TaAg8 (I4/mmm), at 2 GPa / MACE-MPA-0 (machine-learned potential) / mean atomic volume: 18 A^3/atom
FrKNaAs (P-3m1) / GGA-PBEsol / bulk modulus K: 7 GPa
Cd₂ClP (No. 160) / GGA-PBEsol / mean atomic volume: 27 A^3/atom
HfN₄TiV (No. 36) / WC / electronic density of states near the Fermi level (within about 0.4 eV): 0.309 states/eV per atom
Co₂IrNi (No. 139) / PET-OMat-S (machine-learned potential) / mean atomic volume: 12 A^3/atom
Sr3GeO (Pnma), at 4 GPa / LDA / mean atomic volume: 23 A^3/atom; vs measured: Sr3GeO (Pnma) at ambient pressure: volume = 25.73 Å³/atom (diffraction)
GePd₂SiV₂ (No. 26), at the lattice parameters of Ta₂Pd₂GeSi / r²SCAN / polycrystalline longitudinal sound velocity: 4.811 km s⁻¹ / vt (polycrystal): 2.691 km s⁻¹ / θD from elastic constants: 359.0 K
HfLaO₆Sb (No. 149), biaxial ε∥ = +0.5%, (112̄0) plane / MS1 / median of the energy distribution of optical transitions: 9.095 eV / strain-induced change in total energy: 0.325 meV per atom / direction-averaged in-plane stress σip (positive for tension): 0.958 GPa
Fe₂Ir₄Pt₃ (No. 12) / HISS (remark: not the ground state) / electronic density of states near the Fermi level (within about 0.2 eV): 0.492 states/eV per atom / spin polarization near the Fermi level: -18.65 % / largest local magnetic moment (spin contribution): 3.653 μ_B
BaHfSe3 (Amm2) / r²SCAN / unit-cell parameter a: 5.211 Å / lattice parameter b: 7.375 Å / c-axis length: 7.379 Å / crystallographic density Dx: 6.474 g/cm^3 / mean nearest-neighbour distance: 2.787 Å
Ir₇Zn (No. 225) / WC (remark: doubtful) / electronic density of states near the Fermi level (within about 0.2 eV): 0.757 states/eV per atom
Mo₆Ti₇ (No. 166) / SevenNet-l3i5 (machine-learned potential) / bulk modulus K: 169 GPa